According to LDA, rhombohedral carborundum (space group R-3m) has a shear modulus (VRH average) of 165.9 GPa, a Young's modulus (Voigt–Reuss–Hill average) of 392.0 GPa, a second-order elastic constant C11 of 482.1 GPa, a second-order elastic constant C12 of 80.58 GPa and a second-order elastic constant C13 of 51.24 GPa. When SiC (α (6H), P63mc) is measured, the Young's modulus is 450 GPa. When SiC (α, P63mc) is measured, the shear modulus is 200 GPa.

According to SevenNet-0 (machine-learned potential), ZnGe2O5 (space group P-1) has a shear modulus (VRH average) of 50.08 GPa, a Young's modulus (Voigt–Reuss–Hill average) of 128.0 GPa, a Poisson's ratio (Hill) of 0.278, a longitudinal sound velocity v_l (polycrystalline) of 5.471 km s⁻¹, a transverse acoustic velocity v_T in polycrystalline form of 3.034 km s⁻¹ and a Θ_D (elastic) of 451.2 K.

At the PBEsol+D3 level, willemite-II trisilicon tetranitride shows a shear modulus (VRH average) of 145.6 GPa, a Young's modulus (Voigt–Reuss–Hill average) of 366.3 GPa, a second-order elastic constant C11 of 363.0 GPa, a second-order elastic constant C12 of 196.9 GPa and a second-order elastic constant C44 of 211.9 GPa. In experiments on Si3N4 (phase not stated), the shear modulus is 123 GPa (ceramic, hot-pressed) and the Young's modulus is 310 GPa (bulk).

At the GGA-PBEsol level, cuprite red copper oxide shows a shear modulus (VRH average) of 5.38 GPa, a Young's modulus (Voigt–Reuss–Hill average) of 15.91 GPa, a second-order elastic constant C11 of 142.8 GPa, a second-order elastic constant C12 of 125.4 GPa and a second-order elastic constant C44 of 3.87 GPa. Measurements on Cu2O (Pn-3m) find a shear modulus of 10.35 GPa (Cu2O type, Hill average from single-crystal elastic constants, ultrasonic pulse), a Young's modulus of 30.12 GPa (cuprite, 293 K), a C11 of 121 GPa, a C12 of 105 GPa and a C44 of 13.6 GPa (cuprite, 293 K).

According to PET-OMAD-S+D3(BJ) (machine-learned potential), hexagonal KSnP (space group P63mc) (at the lattice parameters of KSnAs) has a shear modulus (VRH average) of 16.92 GPa, a Young's modulus (Voigt–Reuss–Hill average) of 41.34 GPa, a second-order elastic constant C11 of 49.62 GPa, a second-order elastic constant C12 of 14.70 GPa, a second-order elastic constant C13 of 14.63 GPa and a second-order elastic constant C33 of 37.61 GPa.

At the EAM (force field) level, orthorhombic FeCoNi (space group Amm2) shows a shear modulus (VRH average) of 53.58 GPa, a Young's modulus (Voigt–Reuss–Hill average) of 144.0 GPa, a Poisson's ratio (Hill) of 0.344, a longitudinal sound velocity v_l (polycrystalline) of 5.123 km s⁻¹, a transverse acoustic velocity v_T in polycrystalline form of 2.498 km s⁻¹ and a Θ_D (elastic) of 373.6 K. Measurements on FeCoNi (alloy, Fm-3m) find a shear modulus of 65 GPa (isotropic average from single-crystal sound velocities) and a Poisson's ratio of 0.34 (isotropic average from single-crystal sound velocities). Measurements on FeCoNi (fcc, Fm-3m) find a Young's modulus of 162.3 GPa (tensile test).

At the SevenNet-0 (machine-learned potential) level, Sn2GePb (space group Pmm2) shows a shear modulus (VRH average) of 7.01 GPa, a Young's modulus (Voigt–Reuss–Hill average) of 19.69 GPa, a Poisson's ratio (Hill) of 0.405, a longitudinal sound velocity v_l (polycrystalline) of 2.688 km s⁻¹, a transverse acoustic velocity v_T in polycrystalline form of 1.075 km s⁻¹ and a Θ_D (elastic) of 110.4 K.

At the PET-MAD-S 1.6 (machine-learned potential) level, PbSiBi2 (space group R3m) shows a shear modulus (VRH average) of 5.89 GPa, a Young's modulus (Voigt–Reuss–Hill average) of 16.62 GPa, a second-order elastic constant C11 of 42.53 GPa, a second-order elastic constant C12 of 33.14 GPa, a second-order elastic constant C13 of 25.54 GPa and a second-order elastic constant C33 of 34.12 GPa.

At the GGA-PBE level, orthorhombic GaAlPBi (space group Pmm2) shows a shear modulus (VRH average) of 29.43 GPa, a Young's modulus (Voigt–Reuss–Hill average) of 74.37 GPa, a longitudinal sound velocity v_l (polycrystalline) of 4.168 km s⁻¹, a transverse acoustic velocity v_T in polycrystalline form of 2.361 km s⁻¹ and a Θ_D (elastic) of 262.3 K.

According to GGA-PBEsol, Hg4TeSe2S (space group P-42m) has a shear modulus (VRH average) of 12.97 GPa, a Young's modulus (Voigt–Reuss–Hill average) of 35.83 GPa, a second-order elastic constant C11 of 60.71 GPa, a second-order elastic constant C12 of 45.11 GPa, a second-order elastic constant C13 of 45.17 GPa and a second-order elastic constant C33 of 59.96 GPa.

At the AM05 level, cubic lithium cesium tungstate (space group F-43m) shows a shear modulus (VRH average) of 9.02 GPa, a Young's modulus (Voigt–Reuss–Hill average) of 25.08 GPa, a second-order elastic constant C11 of 41.73 GPa, a second-order elastic constant C12 of 35.87 GPa and a second-order elastic constant C44 of 18.29 GPa.

At the Stillinger-Weber (force field) level, CdHgSe2 (space group R3m) shows a shear modulus (VRH average) of 24.60 GPa, a Young's modulus (Voigt–Reuss–Hill average) of 63.84 GPa, a ΔE relative to Pmn21 of 0.060 meV atom⁻¹, a Poisson's ratio (Hill) of 0.298, a longitudinal sound velocity v_l (polycrystalline) of 3.491 km s⁻¹ and a transverse acoustic velocity v_T in polycrystalline form of 1.874 km s⁻¹.

At the MACE-MPA-0 (machine-learned potential) level, Nb3C2 (space group Pnma) shows a shear modulus (VRH average) of 93.49 GPa, a Young's modulus (Voigt–Reuss–Hill average) of 249.3 GPa, a Poisson's ratio (Hill) of 0.333, a longitudinal sound velocity v_l (polycrystalline) of 6.828 km s⁻¹, a transverse acoustic velocity v_T in polycrystalline form of 3.413 km s⁻¹ and a Θ_D (elastic) of 490.8 K.

At the MACE-MPA-0+D3(BJ) (machine-learned potential) level, orthorhombic hafnium germanate (space group Pmn21) shows a shear modulus (VRH average) of 102.5 GPa, a Young's modulus (Voigt–Reuss–Hill average) of 263.7 GPa, a Poisson's ratio (Hill) of 0.286, a longitudinal sound velocity v_l (polycrystalline) of 6.572 km s⁻¹, a transverse acoustic velocity v_T in polycrystalline form of 3.600 km s⁻¹ and a Θ_D (elastic) of 537.0 K.

At the MACE-MPA-0 (machine-learned potential) level, tetragonal Pb2ZrNbO6 (space group P4mm) shows a shear modulus (VRH average) of 35.08 GPa, a Young's modulus (Voigt–Reuss–Hill average) of 95.74 GPa, a second-order elastic constant C11 of 197.7 GPa, a second-order elastic constant C12 of 74.82 GPa, a second-order elastic constant C13 of 86.61 GPa and a second-order elastic constant C33 of 168.8 GPa.

According to MACE-MPA-0 (machine-learned potential), In2PSb (space group P3m1) has a shear modulus (VRH average) of 19.59 GPa, a Young's modulus (Voigt–Reuss–Hill average) of 51.97 GPa, a second-order elastic constant C11 of 74.99 GPa, a second-order elastic constant C12 of 41.28 GPa, a second-order elastic constant C13 of 30.24 GPa and a second-order elastic constant C33 of 95.79 GPa.